As measured, Bi2O2Se (I4/mmm) has a hole mass of 0.3 m_e (single crystal, transverse, ARPES), a Young's modulus of 59.9 GPa, a Poisson's ratio of 0.36 and a longitudinal speed of sound of 3541 m/s, or 3.541 km/s. Calculations on monoclinic bismuth oxyselenide (C2/c, monoclinic) with PBEsol yield a hole effective mass (harmonic mean over directions) of 1.029 mₑ, an isotropic shear modulus μ (Hill approximation) of 18.65 GPa, a Young's modulus (Voigt–Reuss–Hill average) of 51.03 GPa, a Voigt-Reuss-Hill Poisson ratio ν_VRH of 0.368 and a speed of sound (longitudinal, polycrystalline) of 3.134 km s⁻¹.
With PBEsol, we obtain for monoclinic Ba2Ge2AsP3 (C2, monoclinic) (remark: doubtful: the gap is so narrow that the bands may be inverted) a hole effective mass (harmonic mean over directions) of 0.306 mₑ.
Calculations on Fr2NaLi3P2 (Pm) with r2SCAN (remark: doubtful) yield a hole effective mass (harmonic mean over directions) of 0.573 mₑ.
With PBEsol, we obtain for orthorhombic Mg2TiSiN4 (Pmn2_1, orthorhombic) a hole effective mass (harmonic mean over directions) of 1.313 mₑ.
Calculations on NaAgZnCdIn2S6 (Pm) with r2SCAN yield a hole effective mass (harmonic mean over directions) of 0.637 mₑ and a mixing energy relative to NaAgCd2In2S6 and NaAgZn2In2S6 in the Pm structure of 1.741 meV atom⁻¹.
Calculations on monoclinic Na2ZnSnSSe3 (Cm, monoclinic) with HSE06 (remark: doubtful) yield a hole effective mass (harmonic mean over directions) of 0.908 mₑ.
Calculations on monoclinic Ge2Sb4STe7 (Pm, monoclinic) with PBEsol (remark: doubtful: the gap is so narrow that the bands may be inverted) yield a hole effective mass (harmonic mean over directions) of 0.377 mₑ.
Calculations on CsRbSr2Cl6 (Cmmm) with HSEsol (remark: doubtful) yield a hole effective mass (harmonic mean over directions) of 1.458 mₑ.